DFT results

Within OFR2, Pb2Zn2STe3 (Pm) is found to have a hole mass (harmonic mean over directions) of 0.418 m_e.
Within HSE06 hybrid DFT, Sc3SeS2 (Immm) is found to have a calculated band gap of 0.00 eV.
Within DFT-LDA, tetragonal SiS2 is found to have a volume of 20.4 Å³/atom. In experiments on it, the volume is 21.34 Å³/atom (diffraction).
MgAg2PbSe4 (I-42m) was studied in HSE06 hybrid DFT (remark: doubtful), where its calculated band gap equals 0.28 eV.
Within rVV10, Ga2Se3 (C2/m) is found to have a formation energy of -0.46 eV/atom. In the lab, Ga2Se3 (phase not stated) shows a formation enthalpy of -406 kJ/mol, or -0.841 eV/atom (298 K, emf cell).
Within r²SCAN+D3(BJ)-ATM, InGaS3 (Cmc2_1) (-1% axial strain in the [100] direction) is found to have a volume of 22.3 Å³/atom.
Within HISS+SOC, HfCu2 (I4/mmm) is found to have a density of states within about 0.2 eV of the Fermi level of 0.227 states/eV per atom and a mean Fermi velocity of 3.637 10⁵ m/s.
Within DFT (PBEsol), AuAgF6 (R-3) (remark: without LO-TO splitting) is found to have a highest zone-center phonon of 565 cm-1.
BaK2SnS2Se2 (C2) was studied in DFT (PBEsol), where its density equals 3.487 g/cm³, its mean distance to the nearest neighbour equals 2.662 Å, its lattice constant a equals 10.47 Å, its lattice constant b equals 8.217 Å, its lattice constant c equals 7.939 Å and its β of the conventional cell equals 129.2 °.
HfTaW4C4 (P2/m) was studied in r2SCAN meta-GGA, where its density of states within about 0.4 eV of the Fermi level equals 0.407 states/eV per atom, its shear modulus (Hill average) equals 151.4 GPa, its Young's modulus (Hill average) equals 392.7 GPa, its highest zone-centre vibration of the computed cell equals 682.6 cm⁻¹, its energy of mixing from HfW2C2 and TaW2C2 in the R-3m structure equals -2.169 meV/atom and its Poisson's ratio (Hill average) equals 0.297.
LiBaSeH (P4/nmm) was studied in DFT (PBEsol), where its lowest optical phonon at the zone centre (negative if imaginary) equals -167.7 cm⁻¹, its mean electronic relative permittivity equals 5.342, its long-wavelength refractive index (mean over directions) equals 2.311 and its birefringence (extraordinary less ordinary index) equals -0.061.
Within PET-MAD-S 1.6+D3(BJ) (machine-learned potential), Na2PbZnF6 (Fm-3m) (remark: without LO-TO splitting) is found to have a highest zone-center phonon of 518 cm-1.
Within DFT (PBEsol), gamma-Y2Si2O7 is found to have a volume of 12.8 Å³/atom. Experimentally, Y2Si2O7 (C2/m) has a volume of 12.91 Å³/atom (100 K, diffraction).
WAl (Fd-3m) was studied in MS1, where its density of states within about 0.4 eV of the Fermi level equals 0.336 states/eV per atom, its Drude plasma energy (mean over directions) equals 3.198 eV, its resistivity times mean free path, ρλ (mean over directions) equals 26.24 10⁻¹⁶ Ω m² and its energy relative to the P4/nmm structure equals 62.76 meV/atom.
Zr2Nb (I4/mmm) was studied in BEEF-vdW, where its density of states within about 0.2 eV of the Fermi level equals 1.735 states/eV per atom, its mean Fermi velocity equals 3.303 10⁵ m/s, its Drude plasma energy (mean over directions) equals 5.679 eV, its Drude plasma energy (in the basal plane) equals 6.213 eV, its Drude plasma energy (along c) equals 4.422 eV and its resistivity times mean free path, ρλ (mean over directions) equals 6.330 10⁻¹⁶ Ω m².
BN (Fmm2) (+3.6% shear strain between [001] and [010]) was studied in r²SCAN+rVV10 (remark: without LO-TO splitting), where its highest zone-center phonon equals 1372 cm-1. Experiment gives unstrained BN (hexagonal, AA' stacking, P63/mmc) a highest zone-centre phonon of 1367 cm⁻¹ (infrared spectroscopy).
Within DFT-LDA, RbCdP (P4/nmm) (with the lattice vectors of RbZnP) is found to have a calculated smallest direct gap of 0.743 eV.
MgPb4S5 (R3m) was studied in HSE06 hybrid DFT, where its calculated band gap equals 1.41 eV.
Within rVV10, Sn3PbF4Br4 (Cm) is found to have a bulk modulus of 22 GPa.
Within r2SCAN meta-GGA, La3Hg2 (I4/mmm) is found to have a calculated band gap of 0.00 eV.
Within MACE-MPA-0 (machine-learned potential), TiNbCr4 (F-43m) is found to have a volume of 13.8 Å³/atom.
Within PET-OMat-S (machine-learned potential), CsRhSe2 (P-3m1) is found to have an elastic constant C44 of 22.22 GPa, a Poisson's ratio (Hill average) of 0.277, a longitudinal speed of sound in a polycrystal of 3.703 km/s, a transverse speed of sound in a polycrystal of 2.058 km/s and an elastic Debye temperature of 229.3 K.
Within PET-OMAD-S (machine-learned potential), LuTi2Al3Ga (Fmm2) is found to have a bulk modulus of 90 GPa.
Within HSE06 hybrid DFT, Ga (Cmcm) (pressure: 3 GPa) (remark: doubtful: it relaxed to a cell whose proportions differ from the given one's by over 8%; without LO-TO splitting) is found to have a highest zone-center phonon of 207 cm-1. As measured, Ga (Cmce) at ambient pressure has a highest zone-centre phonon of 246 cm⁻¹ (Raman scattering).
MoNiGa (I4mm) was studied in DFT (PBEsol), where its formation energy equals -0.18 eV/atom.
Within optB88-vdW, SrPdAg4 (P-6m2) is found to have a density of states within about 0.2 eV of the Fermi level of 0.277 states/eV per atom.
Ga3BP4 (R3m) was studied in BEEF-vdW, where its electron effective mass equals 0.23 m_e.
Within rigid-ion Morse (force field), cubic CaSiO3 perovskite (Pm-3m) (+1% axial strain in the [001] direction) is found to have an energy relative to the unstrained cell of 0.418 meV/atom and a uniaxial stress, positive in tension of 1.379 GPa.
NaLiTe (Pnma) was studied in r²SCAN+SOC, where its volume equals 24.5 Å³/atom. When it is measured, the volume is 25.07 Å³/atom (diffraction).
Within DFT (PBEsol), SrGeSeO6 (P312) is found to have a bulk modulus of 115 GPa.
CaRhCoP2 (I-4m2) was studied in DFT-LDA, where its magnetic moment equals 0.00 μB/atom.
Y3Ru2Cd (P4/mmm) was studied in DFT (PBEsol), where its resistivity times mean free path, ρλ (in the basal plane) equals 11.00 10⁻¹⁶ Ω m², its resistivity times mean free path, ρλ (along c) equals 13.45 10⁻¹⁶ Ω m², its Poisson's ratio (Hill average) equals 0.325, its longitudinal speed of sound in a polycrystal equals 4.197 km/s, its transverse speed of sound in a polycrystal equals 2.136 km/s and its elastic Debye temperature equals 258.2 K.